1. PdNi5Te6Se2 in R3m: DFT (r2SCAN) average volume per atom 21.2 A^3/atom
2. AgPbSeF in P4/nmm: DFT (PBEsol) average volume per atom 19.5 A^3/atom
3. YMnFeSi2 in F222, external pressure of 6 GPa: PET-OMat-S (machine-learned potential) average volume per atom 14.7 A^3/atom
4. MoIr2Co in Ama2, under uniaxial strain of +3% in the [100] direction: DFT (r2SCAN) average volume per atom 13.9 A^3/atom
5. SmCuGe in P4/nmm: PET-OMat-S (machine-learned potential) (remark: not the ground state) average volume per atom 20.1 A^3/atom
6. TaNbO in P4mm: vdW-DF3-opt1 average volume per atom 13.3 A^3/atom
7. Zr2Ag in I4/mmm: EAM (force field) (remark: doubtful: it relaxed to a cell whose proportions differ from the given one's by over 8%) average volume per atom 21.4 A^3/atom [expt.: volume 21.08 Å³/atom (diffraction)]
8. CrCo2Ge in P4/mmm, external pressure of 6 GPa: DFT (PBEsol) average volume per atom 11.1 A^3/atom